When Ti4CO4 (C2/m) is calculated with the RPA on formation and cohesion (on r2SCAN's orbitals) (remark: from hcp Ti), the ΔEf^RPA is -2.55 eV per atom.
When MnCo2Ir intermetallic (P4mm) is calculated with r2SCAN, the magnetization M is 1.0 Bohr magnetons per atom.
We ran HSE06 on bismuth selenide (Bi2Se3) (Fd-3m) and found that its calculated bandgap is 1.1 eV. In the lab, Bi2Se3 (R-3m) shows an optical gap of 0.3 eV (infrared transmission and reflection on cleaved flakes).
When TiMoMn2 (Fm-3m) (double counting: fixed, bands: r2scan, kelvin: 600) is calculated with r2SCAN+DMFT at 600 K with a fixed double counting, paramagnetic, the gap in the paramagnetic DMFT spectral function is 0.0 eV, the effective mass enhancement from dynamical mean-field theory is 1.16, the DMFT electronic specific heat coefficient per formula unit is 3.2 mJ/(mol K²), the DMFT long-time local moment along one axis in the paramagnetic state, maximum over sites is 0.09 μB and the largest unscreened (instantaneous) local moment along one axis within DMFT is 1.75 μB.
When iron zinc arsenide (Fe3Zn3As4) (Pmmn) is calculated with r2SCAN+rVV10, the magnetization M is 0.0 Bohr magnetons per atom.
We ran r2SCAN+U on nickel chloride (NiCl2) (Pbcn) and found that its ρ_calc is 3.76 g/cm³. Measurements on NiCl2 (R-3m) find a density of 3.6 g/cm³.
When TeO2 (Pnma) is calculated with r2SCAN+rVV10, the magnetization M is 0.0 Bohr magnetons per atom.
When iridium oxide (IrO2) (Pa-3) is calculated with r2SCAN, the magnetization M is 0.2 Bohr magnetons per atom.